compound & space group & system & functional & calculated direct gap E$_{g}$,dir [eV] & lab value \\
\hline
Ca2 Cu4 Se1 Te3 & Cm & at 3 GPa & HSE06 & 1.707 & - \\
w-BN & P63mc & +2.4% uniaxial strain along [11-20], other dimensions held & PBEsol & 7.941 & BN (hexagonal (layered), P63/mmc): smallest direct gap 6.42 eV (film, 300 K, photocurrent excitation spectroscopy) \\
In5 P4 Sb1 & Imm2 & - & HSE06 & 0.634 & - \\
magnesium bromide & P6$_{3}$mc & - & HSE06+D3(BJ) & 5.687 & MgBr2 (P-3m1): band gap 8.2 eV \\
Ba4 C2 Cu1 Na1 O10 & I$\bar{4}$2m & at 12 GPa & HSE06 & 3.798 & - \\
MgZnIn4O8 & F-43m & -2.25% uniaxial strain along [111], other dimensions held & HSE06 & 3.350 & - \\
As1 Br2 Cd3 Cl1 & Pm & on the lattice of Cd3SbBr2Cl & HSE06 & 1.690 & - \\
zinc blende ZnS & - & -1% biaxial strain in the (110) plane & DD-PBE0 & 3.406 & unstrained ZnS (sphalerite, F-43m): band gap 3.7 eV (0 K) \\
Ba1 Cs1 Sb1 & P4/nmm & - & HSE06 & 1.572 & - \\
rubidium hexafluoroplatinate(IV) & Fm$\bar{3}$m & - & HSE06@PBE & 4.892 & - \\
Ba4 Bi1 O1 P1 & I4mm & - & vdW-DF-cx & 0.755 & - \\
H3 Li1 Mg1 & R3c & - & r2SCAN & 4.977 & - \\